| formula | space group | experiment | theory | V/N [Å^3/atom] |
|---|---|---|---|---|
| ThSb2Te | Cmcm | - | r2SCAN+rVV10 | 30.8 |
| TaCoNi2 | Ama2 | - | r²SCAN | 11.9 |
| orthorhombic CaN6 | Fddd | - | HSE06 | 13.4 |
| cubic BiCa2I | Fd-3m | - | r²SCAN | 36.0 |
| orthorhombic LiSiBO4 | C2221 | LiSiBO4 (I-4): volume = 9.29 Å³/atom (diffraction) | r²SCAN | 9.5 |
| orthorhombic Mo2TiB4 | Immm | - | r²SCAN | 9.5 |
| hexagonal NaC3 | P63/mmc | - | r2SCAN+rVV10 | 15.3 |
| cubic ordered RuGe0.5Si0.5 | Fm-3m | - | r²SCAN | 13.0 |